SrFeBi2O6 [R3], ε_[0001] = +2%, uniaxial / B1WC (remark: doubtful: the step to a band edge, which was taken from another method's bands, may not hold here) / computed energy band gap: 0.5 eV
MnIr2Ga4 [R-3m] / vdW-DF-cx / computed energy band gap: 0.0 eV
YSc2As3 [I4/mmm], in the YSc2Sb3 lattice / GGA-PBEsol / computed energy band gap: 0.0 eV
La4Al3 [R-3] / HSE / computed energy band gap: 0.0 eV
AlSeCl [Pmmn] / r2SCAN50 / computed energy band gap: 4.6 eV
BaCu2P2 [I4/mmm] / r²SCAN / computed energy band gap: 0.0 eV
indium oxybromide [Pmmn] / PBEsol+D3(BJ) / computed energy band gap: 2.1 eV
HfZrTiSe6 [P312] / LDA / computed energy band gap: 0.0 eV
Ba3Sc2HfO9 [P-3m1], +0.5% biaxial strain in the (0001) plane / MVS / computed energy band gap: 0.0 eV
In2PbC [P63/mmc] / HSE / computed energy band gap: 0.0 eV
NbCu3Al2 [P63/mmc] / GGA-PBEsol / computed energy band gap: 0.0 eV
Mg2SnSiN4 [I-42m] / DSH / computed energy band gap: 3.3 eV
K4Li2AlGaP4 [I222] / mBEEF / computed energy band gap: 2.2 eV
wolframite-type magnesium tungstate, (001) biaxial strain, ε = +0.5% / BLYP / computed energy band gap: 3.3 eV [experiment: unstrained MgWO4 (P2/c): band gap 4.95 eV (77 K, excitation threshold of thermally stimulated luminescence)]
Ni3Tl2SeS [R3m] / r²SCAN / computed energy band gap: 0.0 eV
WNi7 [I4/mmm] / PBEsol+DMFT / computed energy band gap: 0.0 eV
Sr2RuAlS6 [Fm-3m] / MS2 / computed energy band gap: 0.0 eV
HfNb2MoC4 [C2/m], +1.5% uniaxial strain along [001] / LAK / computed energy band gap: 0.0 eV
Ti2TaMoCu2 [P4mm] / HSE12s / computed energy band gap: 0.0 eV
InCuSn8 [C222], in the CuAuSn8 lattice / GGA-PBEsol / computed energy band gap: 0.0 eV
MAX-phase Zr2InN, (0001) biaxial strain, ε = -1.6% / HSE / computed energy band gap: 0.0 eV
CoZn3 [I4/mmm], in the CoNi3 lattice / r²SCAN / computed energy band gap: 0.0 eV
V4Mo3Ru [P4/mmm] / LDA / computed energy band gap: 0.0 eV
Cs2MoBr5I [I4mm], -0.75% biaxial strain in the (001) plane / r²SCAN / computed energy band gap: 0.0 eV